Calculated properties

r2SCAN+rVV10 run on L12 Fe3Pd finished: lowest zone-center optical phonon frequency (negative if imaginary) = 126.3 1/cm
PET-MAD-S 1.6 (machine-learned potential) run on tetragonal PbTiO3 in P4mm, at 16 GPa finished: atomic volume = 11.4 Å³/atom; vs experimental value: PbTiO3 (P4mm) at ambient pressure: volume 12.67 Å³/atom (158 K, diffraction)
PBE run on hexagonal AsCaIn2P in P63mc (remark: doubtful: the gap is so narrow that the bands may be crossed or inverted) finished: calculated band gap = 0.13 eV
PBE+D3(BJ) run on monoclinic Bi2Sb4SeTe8 in Cm, biaxially strained by +4.5% in the (100) plane (remark: doubtful: the gap is so narrow that the bands may be crossed or inverted) finished: calculated band gap = 0.14 eV
PBEsol run on TiW3Co8 in P-4m2, on the lattice of TiNb3Co8 finished: average DOS within approximately ±0.4 eV of the Fermi level = 1.575 states/eV per atom, spin polarization near the Fermi level = -12.45 %, maximum spin magnetic moment on a single atom = 0.465 Bohr magnetons
PBE run on cubic perovskite BaIrO3 finished: atomic volume = 13.6 Å³/atom; vs experimental value: volume 13.79 Å³/atom (diffraction)
rev-vdW-DF2 run on In2Al4N5Sb in P3m1, -2% biaxial strain in the (0001) plane finished: lattice strain perpendicular to the (0001) planes = 0.725 %
PBE run on CdBr2 (cadmium bromide), 2D sheet finished: in-plane ⟨Y_2D⟩ = 22.18 N/m
PBEsol run on orthorhombic AlGaNSb in Pmm2 finished: atomic volume = 18.2 Å³/atom
PBE+U run on sarcopside-type Ni3O8P2 finished: ΔH_f = -2.13 eV per atom
r2SCAN+D3(BJ) run on α-quartz O2Si in P3121 (remark: doubtful: it includes the strain energy of another functional's geometry) finished: ΔH_f = -3.07 eV per atom; vs experimental value: formation enthalpy -910.94 kJ/mol (alpha quartz)
SevenNet-l3i5+D3(BJ) (machine-learned potential) run on GdOBr in P4/nmm (remark: without LO-TO splitting) finished: top zone-centre optical mode = 487 1/cm
PET-OMAD-S (machine-learned potential) run on orthorhombic TaNbN2 (tantalum niobium nitride) in Imm2 finished: bulk modulus B = 304 GPa
PBEsol run on monoclinic BrCl3Li4 in C2/m, biaxially strained by -2.4% in the (010) plane (remark: doubtful) finished: directionally averaged hole effective mass (harmonic mean) = 1.129 m_e
LDA run on rhombohedral BaTiO3 in R3m, +1.6% biaxial strain in the (0001) plane finished: calculated band gap = 2.13 eV; vs experimental value: unstrained BaTiO3 (P4mm): band gap 3.25 eV
PET-OMat-S (machine-learned potential) run on trigonal InAuSb2 (indium gold antimonide) in P3m1, cell parameters taken from InGaSb2 finished: lowest zone-center optical phonon frequency (negative if imaginary) = 18.66 1/cm
PBE run on trigonal Cd2HgZnS4 (cadmium mercury zinc sulfide) in P3m1, biaxially strained by -1.6% in the (0001) plane finished: conduction-band effective mass = 0.10 m_e
PBEsol run on monoclinic intermetallic RhNi2Cu2Al5 in Cm, [001], [010] shear strain component = +3% finished: calculated band gap = 0.00 eV
MACE-MPA-0 (machine-learned potential) run on CrTiN2 in P4/mmm (remark: without LO-TO splitting) finished: top zone-centre optical mode = 415 1/cm
PBE run on MoS2Se2W, 2D sheet, +1.6% uniaxial strain along the shortest lattice vector finished: strain energy per atom = 2.618 meV per atom, uniaxial membrane stress (negative in compression) = 1.802 N/m
LDA run on monoclinic Sb2SeTe2 in C2/m finished: ΔH_f = -0.09 eV per atom
MACE-MPA-0 (machine-learned potential) run on GaAlAsSb in P3m1 finished: ΔH_f = -0.27 eV per atom
PBEsol run on hexagonal close-packed La, biaxially strained by -0.8% in the (0001) plane finished: average DOS within approximately ±0.2 eV of the Fermi level = 1.836 states/eV per atom, ⟨v_F⟩ = 3.797 10⁵ m/s, strain energy per atom = 0.628 meV per atom, mean in-plane stress σ_∥ (positive = tensile) = -0.370 GPa
PBE run on Ni4SiGe3 in Pm finished: atomic volume = 13.4 Å³/atom
PBEsol run on Ti2NbVO8 in Cmm2, at 12 GPa finished: average DOS within approximately ±0.4 eV of the Fermi level = 0.388 states/eV per atom, spin polarization near the Fermi level = 70.86 %, maximum spin magnetic moment on a single atom = 1.083 Bohr magnetons
PBE run on Cr3GeO8 in Pmmm finished: average DOS within approximately ±0.4 eV of the Fermi level = 0.307 states/eV per atom, spin polarization near the Fermi level = 99.68 %, maximum spin magnetic moment on a single atom = 1.782 Bohr magnetons
PBE run on trigonal Ga2NP in P3m1, uniaxially strained by +1.5% along [11-20] finished: atomic volume = 16.2 Å³/atom
PBE run on hexagonal Mn2OS in P-6m2, at 10 GPa finished: magnetic moment per atom = 1.15 μ_B/atom
MEAM (force field) run on orthorhombic intermetallic PtNi2 in Immm finished: atomic volume = 12.3 Å³/atom
r2SCAN run on rhombohedral intermetallic SrCu2Ga in R-3m, uniaxially strained by -0.5% along [0001] finished: strain averaged over the two transverse directions = 0.034 %
r2SCAN run on cubic Cl6CuRb2Sb in Fm-3m finished: directionally averaged hole effective mass (harmonic mean) = 0.405 m_e
PBE run on galena (PbS) finished: atomic volume = 27.0 Å³/atom; vs experimental value: volume 25.91 Å³/atom (150 K, diffraction)